We ran WC on the yttrium scandium arsenide YSc2As3 [I4/mmm] (remark: doubtful: it includes the strain energy of another functional's geometry) and found that its ΔH_f is -1.45 eV per atom.
We ran MACE-MPA-0+D3(BJ) (machine-learned potential) on HfMnIrGe [F-43m] (remark: without LO-TO splitting) and found that its highest optical phonon frequency at Γ is 198 1/cm.
We ran CAM-B3LYP on Bi2S2Se [R-3m] and found that its calculated E_g^dir is 3.990 eV.
When the rhodium tin germanide Rh10SnGe5 [Pm] is calculated with MS-B86bl, the DOS near E_F (about ±0.4 eV) is 0.521 states/eV per atom.
When ZrNi5 (F-43m) is measured, the formation enthalpy is -210 kJ/mol. We ran PBEsol on ZrNi5 [C2/m] and found that its ΔH_f is -0.26 eV per atom.
When NaLi3O4 [P1] (P1 order) is calculated with HSE06+BSE (remark: doubtful: the cells may differ in a second way, such as a distortion that only some of them made, so their differences needn't come from the stated change), the ground-state direct-exciton binding energy is 3.196 eV.
We ran PBEsol on the sodium strontium selenide Na2SrSe2 [P-3m1] (-1% biaxial strain in the (11-20) plane) and found that its atomic volume is 26.7 Å3/atom.
We ran optB88-vdW on SrMgPd4Sn2 intermetallic [R-3m] and found that its DOS near E_F (about ±0.2 eV) is 0.444 states/eV per atom.
When InSeO3F [P-1] is calculated with SevenNet-0 (machine-learned potential), the polycrystalline shear modulus in the Voigt-Reuss-Hill approximation is 20.66 GPa, the E_VRH is 54.60 GPa, the Hill-averaged Poisson ratio is 0.321, the longitudinal sound velocity v_l (polycrystalline) is 4.119 km/s, the polycrystalline shear wave velocity is 2.113 km/s and the Debye temperature Θ_D from the average sound velocity is 282.0 K.
We ran HSE06 on Sc2GeSe4 [P1] (P1 order with 50% unlike pairs) and found that its density ρ is 4.661 g/cm3, its average nearest-neighbor distance ⟨d_NN⟩ is 2.647 Å, its a-axis lattice constant is 7.410 Å, its b is 7.597 Å and its c-axis length is 7.828 Å.
We ran MACE-MPA-0+D3(BJ) (machine-learned potential) on Mg4SnSiO8 [P3m1] and found that its ΔH_f is -2.64 eV per atom.
We ran HSEsol on the niobium tungsten silicide Nb6WSi [Pm-3] (remark: without LO-TO splitting) and found that its highest optical phonon frequency at Γ is 259 1/cm.
We ran r2SCAN on Li3NbS2Se2 [Cmm2] and found that its atomic volume is 29.1 Å3/atom.
When Sc4Ir3 intermetallic [R-3m] (-1% uniaxial strain along [11-20]) is calculated with vdW-DF2, the DOS near E_F (about ±0.2 eV) is 0.552 states/eV per atom.
When MnGa2Al6 [P-62m] (+2% uniaxial strain along [0001]) is calculated with PBEsol, the atomic volume is 15.8 Å3/atom.
When the barium ruthenium nitride BaRuN3 [Cmcm] is calculated with PET-OMAD-S (machine-learned potential), the atomic volume is 15.7 Å3/atom.